Calculated properties

crystal & space group & system & theory & remark & result & measured \\
\hline
Hf2Mn3Ni & R-3m, No. 166 & - & PET-OMat-S (machine-learned potential) & - & shear modulus (Hill average) 66.29 GPa; Young's modulus (Hill average) 178.1 GPa; elastic constant C11 279.1 GPa; elastic constant C12 168.1 GPa; elastic constant C13 134.7 GPa; elastic constant C33 273.5 GPa & - \\
C6H8N3O5Re & P-1, No. 2 & - & r2SCAN+D3(BJ) & - & shear modulus (Hill average) 7.10 GPa; Young's modulus (Hill average) 18.19 GPa; Poisson's ratio (Hill average) 0.282 & - \\
rocksalt baria & Fm-3m, No. 225 & - & DFT (PBEsol) & - & shear modulus (Hill average) 38.50 GPa; Young's modulus (Hill average) 99.20 GPa; elastic constant C11 138.2 GPa; elastic constant C12 48.14 GPa; elastic constant C44 34.68 GPa & shear modulus = 36.7 GPa (rock salt, 280 K, adiabatic, Hill average of single-crystal constants, ultrasonic pulse), C11 = 126.14 GPa (rock salt, 298 K), C12 = 50 GPa, C44 = 34 GPa (single crystal, single-crystal ultrasonics) \\
CoNi2Si3 & P4/mmm, No. 123 & - & SevenNet-0 (machine-learned potential) & doubtful: it relaxed to a cell whose proportions differ from the given one's by over 8% & shear modulus (Hill average) 35.18 GPa; Young's modulus (Hill average) 99.89 GPa; elastic constant C11 260.1 GPa; elastic constant C12 237.9 GPa; elastic constant C13 169.9 GPa; elastic constant C33 228.1 GPa & - \\
Sc2TiIn & P4/mmm, No. 123 & fixed Sc2ZrIn cell & PET-OMat-S (machine-learned potential) & - & shear modulus (Hill average) 27.68 GPa; Young's modulus (Hill average) 70.86 GPa; elastic constant C11 96.23 GPa; elastic constant C12 17.86 GPa; elastic constant C13 49.14 GPa; elastic constant C33 59.18 GPa & - \\
SrPtMnGe2 & I-4m2, No. 119 & - & MACE-MPA-0 (machine-learned potential) & - & shear modulus (Hill average) 38.91 GPa; Young's modulus (Hill average) 100.1 GPa; elastic constant C11 138.7 GPa; elastic constant C12 31.17 GPa; elastic constant C13 63.76 GPa; elastic constant C33 108.3 GPa & - \\
CaLiAs & P-6m2, No. 187 & - & DFT (LDA) & - & shear modulus (Hill average) 32.47 GPa; Young's modulus (Hill average) 79.91 GPa; elastic constant C11 113.5 GPa; elastic constant C12 31.87 GPa; elastic constant C13 14.16 GPa & - \\
Ca5BiPO2 & Cm, No. 8 & - & MACE-MPA-0 (machine-learned potential) & - & shear modulus (Hill average) 24.86 GPa; Young's modulus (Hill average) 63.66 GPa; Poisson's ratio (Hill average) 0.280; longitudinal speed of sound in a polycrystal 4.665 km/s; transverse speed of sound in a polycrystal 2.578 km/s; elastic Debye temperature 299.4 K & - \\
L21 ZrRu2Sn & - & - & PET-OMat-S (machine-learned potential) & - & shear modulus (Hill average) 101.7 GPa; Young's modulus (Hill average) 258.3 GPa; elastic constant C11 325.6 GPa; elastic constant C12 118.9 GPa; elastic constant C44 100.5 GPa; Poisson's ratio (Hill average) 0.271 & - \\
Sr3PbH2 & Cmcm, No. 63 & - & SevenNet-l3i5 (machine-learned potential) & doubtful: it relaxed to a cell whose proportions differ from the given one's by over 8% & shear modulus (Hill average) 15.07 GPa; Young's modulus (Hill average) 39.23 GPa; Poisson's ratio (Hill average) 0.301; longitudinal speed of sound in a polycrystal 3.284 km/s; transverse speed of sound in a polycrystal 1.751 km/s; elastic Debye temperature 195.2 K & - \\
SrCaNI & P-3m1, No. 164 & - & DFT (r2SCAN) & - & shear modulus (Hill average) 31.22 GPa; Young's modulus (Hill average) 77.63 GPa; energy relative to the R-3m structure -0.75 meV/atom; Poisson's ratio (Hill average) 0.243; longitudinal speed of sound in a polycrystal 4.536 km/s & - \\
MoTeSe & Pmn21 & - & PET-OMat-S (machine-learned potential) & - & shear modulus (Hill average) 59.60 GPa; Young's modulus (Hill average) 147.4 GPa; Poisson's ratio (Hill average) 0.236; longitudinal speed of sound in a polycrystal 4.742 km/s; transverse speed of sound in a polycrystal 2.787 km/s; elastic Debye temperature 329.1 K & - \\
Ba3Al2GeSi & C2/m & - & PET-OMat-S (machine-learned potential) & - & shear modulus (Hill average) 18.71 GPa; Young's modulus (Hill average) 47.19 GPa; highest zone-centre vibration of the computed cell 355.2 cm⁻¹; energy relative to the Imm2 order 0.013 meV/atom; Poisson's ratio (Hill average) 0.261; longitudinal speed of sound in a polycrystal 3.716 km/s & - \\
CrTa4VB6 & P2/m, No. 10 & - & MACE-MPA-0 (machine-learned potential) & - & shear modulus (Hill average) 168.5 GPa; Young's modulus (Hill average) 424.4 GPa; Poisson's ratio (Hill average) 0.260; longitudinal speed of sound in a polycrystal 6.874 km/s; transverse speed of sound in a polycrystal 3.917 km/s; elastic Debye temperature 578.7 K & - \\
ZnRh7 & Fm-3m, No. 225 & - & GFN1-xTB (tight binding) & - & shear modulus (Hill average) 82.06 GPa; Young's modulus (Hill average) 212.0 GPa; elastic constant C11 248.4 GPa; elastic constant C12 130.8 GPa; elastic constant C44 102.5 GPa; Poisson's ratio (Hill average) 0.292 & - \\
PdFe5B2 & Immm, No. 71 & - & MACE-MPA-0 (machine-learned potential) & - & shear modulus (Hill average) 65.12 GPa; Young's modulus (Hill average) 172.8 GPa; Poisson's ratio (Hill average) 0.327; longitudinal speed of sound in a polycrystal 5.673 km/s; transverse speed of sound in a polycrystal 2.878 km/s; elastic Debye temperature 435.1 K & - \\